Computed values

Crystal; Space group; Case; expt.; Method; Remark; Result
CdInAlO4; Imma, #74; -; -; HSE06; -; theoretical band gap E_g 3.1 eV
Ti2Ta3Mo4; I4/mmm, #139; (109) surface plane; -; LDA; -; electron work function 4.8 eV
ε-iron monosilicide; -; -; density = 6.1 g/cm³ (300 K); r²SCAN; -; "calculated density 6.36 g/cm3; energy relative to competing phases -18 meV/atom; E_coh 4.94 eV per atom; electronic density of states at the Fermi level N(E_F) 0.33 per eV per atom"
SbO(AsO4); P212121; -; volume = 14.04 Å³/atom (diffraction); r²SCAN; -; volume 14 Å³/atom
Rb2NiAuO4; Amm2, #38; -; -; r²SCAN; -; "maximum local magnetic moment 0.71 μ_B; saturation magnetization 0.00 T; energy gain of the FM state over the most stable alternative spin configuration -5 meV per magnetic atom"
CrTi2O5; P-1, #2; -; CrTi2O5 (C2/c): volume = 10.37 Å³/atom (diffraction); r2SCAN+U; -; volume 11 Å³/atom
LaSbO4; P21/c; (100) surface; -; r2SCAN+rVV10; -; surface energy 1.1 J/m2
low quartz (silicon dioxide); -; Ga substitutional on Si; -; the study of a defect (r2SCAN, against HSE06's band edges, with one trapped carrier's self-interaction removed); -; mid-gap defect formation energy in the most favourable chemical-potential limit 0.81 eV
AgCu2PS4; Pmn21; -; -; the study of doping limits (r2SCAN, against HSE06's band edges); -; n-type doping limit below the conduction band minimum 1.469 eV
BiGaO3; Pnma, #62; (100) surface plane, against: CdTe; -; HSE06, as a correction to r2SCAN+U+rVV10; -; "E_vac − E_VBM (HSE06) 6.35 eV; E_vac − E_C (HSE06) 2.33 eV"
Pr5Si4; P41212, #92; -; -; r²SCAN; 4f moments left out; net magnetic moment μ 0.2 Bohr magnetons per atom
Sc2N; P-3m1; (01-13) surface; -; r²SCAN; -; surface energy 1.5 J/m2
Ce2NiGe3; P6/mmm, #191; -; -; r²SCAN; -; volume 21 Å³/atom
orthorhombic perovskite lead zirconium oxide; Pbam, #55; Cu interstitial; -; BEEF-vdW; -; "excess volume of the cell with one added Cu atom over the pristine cell 14.9 Å³; change in the cell's net magnetic moment due to a single copper interstitial 0.00 μ_B"
LaNi2Al5; Immm, #71; -; -; r²SCAN; -; ΔE_f -0.6 eV per atom
Ag8CrSn3Te4S8; Fmm2, #42; (011) surface plane; -; r2SCAN+rVV10; may be polar; surface energy 0.4 J/m2